AlGa₃TiO₈ in No. 8 by GGA-PBEsol → polycrystalline longitudinal sound velocity 7.480 km/s, S-wave velocity of the polycrystalline material 4.062 km/s, θ_D^el 608.5 K
rock-salt CaO in Fm-3m by rVV10 → highest Γ-point phonon frequency of the simulation cell 387.2 cm^-1
Zr₆Ga₂FeN₃ in No. 12 by MACE-MPA-0 (machine-learned potential) → formation enthalpy -1.00 eV atom⁻¹
MgGeN2 in I-42d by GGA-PBEsol → cell volume per atom 11.8 Å³ per atom
MgHgZn₂S₄ in No. 160 by GGA-PBEsol → θ_D^el 267.7 K
BeCdGeSO₃ in No. 1 by r²SCAN+D3(BJ) (remark: doubtful: it includes the strain energy of another functional's geometry) → formation enthalpy -1.72 eV atom⁻¹
Zn3S2Se in P31m by r²SCAN0 → calculated minimum direct band gap 4.022 eV
CoRh₃O₈ in No. 166 by r²SCAN+D3(BJ) → formation enthalpy -0.78 eV atom⁻¹
LiBaIrH₆ in No. 216 by revTPSS → cell volume per atom 12.3 Å³ per atom
TiRhCuGa in No. 216, constrained to the TiRhCuSn lattice by r²SCAN → density of electronic states g(E) within roughly 0.2 eV on either side of the Fermi level 0.808 states/eV per atom, mean magnitude of the group velocity on the Fermi surface 2.930 10⁵ m/s, largest local magnetic moment (spin contribution) 0.000 μ_B
SrCaPdGa in Amm2 by AM05 → formation enthalpy -0.51 eV atom⁻¹
TlAuI₂ in No. 12, +1% uniaxial deformation along [001] by GGA-PBEsol → calculated minimum direct band gap 1.864 eV
NiAuAgIn in No. 119 by RPA@r²SCAN → formation enthalpy -0.07 eV atom⁻¹
Sr2Mg2SiGe in P4mm, -2.25% uniaxial strain along [110], other dimensions held by r²SCAN → lowest optical phonon frequency at Γ (imaginary shown as negative) 96.34 cm^-1
WC-type MoP, (11-20) biaxial strain, ε = +1% by PET-OMat-S (machine-learned potential) → cell volume per atom 14.7 Å³ per atom; vs observed: unstrained MoP (P-6m2): volume 14.35 Å³/atom (diffraction)
YSc₂InN in No. 123, +0.75% uniaxial deformation along [110] by HSE → lowest optical phonon frequency at Γ (imaginary shown as negative) 113.6 cm^-1
Ca₄OS₃ in No. 31, strained +2.4% in shear between [100] and [010] by r²SCAN → lowest optical phonon frequency at Γ (imaginary shown as negative) 44.17 cm^-1
WSSe in No. 160, 6 GPa by HSE06+D3(BJ) → calculated band gap 1.14 eV; vs observed: WSSe (R3m): optical gap 1.77 eV (film, 1 layer, 295 K, micro-photoluminescence peak)
RbMg₄P₂As in No. 123, +2.4% uniaxial deformation along [100] by r²SCAN → lowest optical phonon frequency at Γ (imaginary shown as negative) 27.83 cm^-1
Zr₄V₄Sn₃Ge in No. 107 by GGA-PBEsol → cell volume per atom 18.4 Å³ per atom
NiZrO₃ in No. 148, (10-10) plane strained biaxially by +1.5%, remaining dimensions unchanged by r²SCAN → lowest optical phonon frequency at Γ (imaginary shown as negative) 160.6 cm^-1
BaSrSc₂Se₆ in No. 8 by GGA-PBEsol → direction-averaged hole mass m_h (harmonic mean) 0.666 m_0, Voigt–Reuss–Hill shear modulus 14.50 GPa, E_Hill 37.52 GPa, Poisson's ratio from the Hill-averaged bulk and shear moduli 0.294, polycrystalline longitudinal sound velocity 3.262 km/s
Zn₃CoN in No. 123, +2% uniaxial deformation along [001] by r²SCAN (remark: without LO-TO splitting) → highest-frequency Γ mode without LO–TO splitting 654 cm^-1
NaAlPb₂O₆ in No. 146 by MACE-MPA-0 (machine-learned potential) → Voigt–Reuss–Hill shear modulus 56.41 GPa, E_Hill 142.5 GPa, C11 189.5 GPa, C12 80.43 GPa, C13 50.47 GPa, C33 168.2 GPa
Ru₂NiCu in No. 166 by HISS → density of electronic states g(E) within roughly 0.2 eV on either side of the Fermi level 0.750 states/eV per atom, mean magnitude of the group velocity on the Fermi surface 5.077 10⁵ m/s
Fe₂CuAl₃ in No. 123, +1.5% uniaxial deformation along [110] by r²SCAN (remark: doubtful: the cells may be in different spin or electronic states, so their differences needn't come from the stated change) → magnetization M 0.62 μB per atom
InGa3P2Sb2 in R3m, +1.5% shear strain between [11-20] and [1-100] by LDA → strain energy E_s 0.654 meV atom⁻¹, stress in shear 0.558 GPa
TiAlSe in P4/nmm by GGA-PBEsol → formation enthalpy -0.68 eV atom⁻¹
LaFeAl₄Ge₂ in No. 166 by SevenNet-l3i5 (machine-learned potential) → Voigt–Reuss–Hill shear modulus 28.83 GPa, E_Hill 77.72 GPa, C11 125.8 GPa, C12 66.33 GPa, C13 66.04 GPa, C33 118.7 GPa
GaTeH in No. 2 by rVV10 → formation enthalpy -0.20 eV atom⁻¹
BaNiS₃ in No. 194 by LDA → cell volume per atom 19.8 Å³ per atom
PtPb₂ in No. 225 by SOGGA → formation enthalpy -0.12 eV atom⁻¹